Ti$_2$ZnN MAX phase, (10$\bar{1}$0)-oriented surface by RPBE -> E$_{ads}$(O) from RPBE -2.46 eV
cubic Cu$_{24}$Ta$_7$PSe$_{32}$ (#215) by r2SCANh -> calculated E$_g$ 1.95 eV
B2 CaCd, (210)-oriented surface by DFT (r2SCAN) -> work function φ 3.09 eV
zinc-blende ZnSe (#216) by DFT (r2SCAN) -> volume per atom 22.8 Å³ per atom [observed: volume = 22.76 Å³/atom (diffraction)]
LaAg5F8 (I-4m2), (310) surface by DFT (r2SCAN) (remark: perhaps lowered by a distortion) -> surface energy 0.44 J m⁻²
Ba3InN (C2/m) by r2SCAN+rVV10 -> bulk modulus B$_0$ 21 GPa
rhombohedral Au$_2$Bi$_3$Sb (#148), (10$\bar{1}$1)-oriented surface by RPBE -> E$_{ads}$(H) from RPBE 0.56 eV, E$_{ads}$(O) from RPBE 1.10 eV, hydrogen adsorption energy minus oxygen adsorption energy calculated with the RPBE functional -0.54 eV
YAG (Y3Al5O12) (Ia-3d) by DFT (r2SCAN) -> shear elastic modulus 113 GPa, modulus of elasticity in tension 283 GPa [observed: shear modulus = 114 GPa (garnet), Young's modulus = 300 GPa (ceramic)]
orthorhombic SrSn$_2$O$_3$ (#54), Y incorporated on the Sn sublattice ($\mathrm{Y_{Sn}}$) by the study of a defect in HSE06 (with r2SCAN+rVV10's lattice and size correction) -> donor level below the CBM (HSE06) 0.51 eV, HSE06 defect acceptor level above the VBM 2.71 eV, deepest defect level from the nearest band edge (HSE06) 0.51 eV
Mg7Au2In (I4/mmm), (103) surface by DFT (r2SCAN) -> work function φ 3.47 eV
pyrochlore Y$_2$Pt$_2$O$_7$ by r2SCAN+rVV10 -> bulk modulus B$_0$ 217 GPa
Fe3Ni4Ga (I4/mmm) by DFT (r2SCAN) -> minimum site-exchange energy of two unlike atoms 0.04 eV
BiGeTe3 (R-3) by DFT (r2SCAN) -> mass per unit volume 6.19 g/cm³, energy relative to competing phases -38 meV per atom, cohesive energy 2.79 eV per atom
tetragonal LiGaS$_2$ (#122), (110)-oriented surface by r2SCAN+rVV10 -> surface energy 0.69 J m⁻²
Mg3Al2Ge3 (Pnma), (203) surface by DFT (r2SCAN) -> surface energy 0.79 J m⁻²
orthorhombic NaFe$_6$Ge$_6$ (#71) by DFT (r2SCAN) -> calculated E$_g$ 0.00 eV
Cd2TeSe (P-4m2) by a fit to the RPA's screening (on r2SCAN's bands) -> screening parameter 1.15 Å⁻¹
hexagonal LaPt$_3$Ga$_2$ (#191) by DFT (r2SCAN) -> mass per unit volume 13.06 g/cm³, energy relative to competing phases -7 meV per atom, cohesive energy 5.45 eV per atom, electronic density of states at the Fermi level N(E$_F$) 0.31 per eV per atom
TiTaSbO6 (P-1) by r2SCAN+U, for its lowest face -> surface energy γ 0.52 J m⁻², ionisation energy (IE) for this crystal face 6.24 eV
2H-WSe$_2$, Bi incorporated on the Se sublattice ($\mathrm{Bi_{Se}}$) by r2SCAN+rVV10, against HSE06's band edges -> acceptor level position above E$_v$ 0.30 eV, min(E$_T$ − E$_V$, E$_C$ − E$_T$) for the deepest defect level 0.30 eV
mullite-type Bi$_2$Fe$_4$O$_9$, compare: mixture by PBEsol against the same mixture relaxed again -> formation energy with respect to competing phases (PBEsol) 15 meV per atom
monoclinic BaAs$_2$O$_6$ (#15) by hybrid DFT (HSE06) -> calculated smallest valence-to-conduction band separation at the same k-point 5.00 eV
rhombohedral Zn$_7$Ni$_8$SnO$_{16}$ (#166) by hybrid DFT (HSE06) -> maximum on-site magnetic moment 1.71 μB, μ_0M_s 0.00 T, energy of the lowest non-ferromagnetic order relative to the ferromagnetic state -8 meV per magnetic atom
trigonal BaZn$_2$As$_2$ (#164), interstitial H ($\mathrm{H_{i}}$) by r2SCAN, against HSE06's band edges -> donor transition level below the conduction band minimum 0.61 eV, min(E$_T$ − E$_V$, E$_C$ − E$_T$) for the deepest defect level 0.33 eV, acceptor level position above E$_v$ 0.33 eV, formation energy of H_i⁺ at the VBM 1.17 eV